First-principles data

Ce1 N2 Sr1 [P4/nmm] by HSE06 => calculated bandgap energy 0.98 eV
MnO2 [R-3m] by r2SCAN+rVV10 => cell volume per atom 10.4 A^3/atom; vs expt.: MnO2 (P42/mnm): volume 9.26 Å³/atom (diffraction)
Ag3 Rb3 Sb2 [R-3m] by r2SCAN+rVV10 => mass per unit volume 5.21 g cm⁻³, decomposition energy (negative if stable) -16 meV atom⁻¹, cohesive energy of the solid 2.59 eV/atom
A15 Cr3Ir by PBE => formation energy per atom -0.07 eV/atom
Li2 O3 Sn1 [C2/c] by r2SCAN+U => formation energy per atom -2.13 eV/atom
Al4 Ba1 Pt3 [P4/mmm] by r2SCAN => cell volume per atom 19.8 A^3/atom
tetragonal LiBO2 by r2SCAN0 => calculated direct band gap 10.55 eV, mass per unit volume 2.95 g cm⁻³, decomposition energy (negative if stable) -36 meV atom⁻¹; vs expt.: LiBO2 (P21/c): optical gap 7.56 eV (vacuum-UV transmission cutoff); LiBO2 (phase not stated): density 2.18 g/cm³ (298 K, monoclinic)
F3 H2 P1 [R3] by r2SCAN+D4 => cell volume per atom 13.3 A^3/atom
SrTi(PO4)2 [C2/m] by r2SCAN => cell volume per atom 12.9 A^3/atom; vs expt.: SrTi(PO4)2 (C2/c): volume 12.90 Å³/atom (293 K, diffraction)
AcBC2N2 [P-1] by r2SCAN => calculated bandgap energy 2.28 eV
AgScTe2 [R-3m] by HSEsol => cell volume per atom 25.9 A^3/atom
Fe7ZnC [I-4m2] by PBE => cell volume per atom 11.2 A^3/atom
CsSnF3 [Pnma] by r2SCAN => net magnetization 0.00 μB/atom
Br3 Cs1 Sr1 [Cmcm] by optB86b-vdW => calculated bandgap energy 4.51 eV
C2 N4 Sr3 Te1 [P-3m1] by r2SCAN => cell volume per atom 21.2 A^3/atom
Co2 F15 Sc3 [Pm] by r2SCAN+U => cell volume per atom 15.9 A^3/atom
Cl1 Cr2 Cu1 Se2 Te1 [P41] by r2SCAN => cell volume per atom 21.5 A^3/atom
Ba1 O2 Zn1 [P3121] by r2SCANh => cell volume per atom 16.7 A^3/atom; vs expt.: volume 16.84 Å³/atom (diffraction)
Gd2 Hg1 Pd4 Pt1 [Cmmm] by r2SCAN => maximum on-site magnetic moment 7.02 Bohr magnetons, volume magnetization μ0M 0.00 T, unsigned degree of spin polarisation at EF 0.0 %, E(lowest non-FM order) − E(FM) -5 meV per magnetic atom
Al2 La1 Pt2 [I4/mmm] by r2SCAN => mass per unit volume 9.83 g cm⁻³, decomposition energy (negative if stable) -38 meV atom⁻¹, cohesive energy of the solid 5.70 eV/atom, density of states at the Fermi level 0.62 per eV per atom
Mo3 S4 Zn1 [P1] by r2SCAN => formation energy per atom -0.78 eV/atom
K4 P4 W1 Zn1 [I222] by PBE => net magnetization 0.00 μB/atom
Bi2InO4I [P4/mmm] by r2SCAN => net magnetization 0.00 μB/atom
hexagonal Ge2Sb2Te5 [P-3m1] by HSE06 with spin-orbit coupling => calculated bandgap energy 0.32 eV; vs expt.: optical gap 0.5 eV (hexagonal)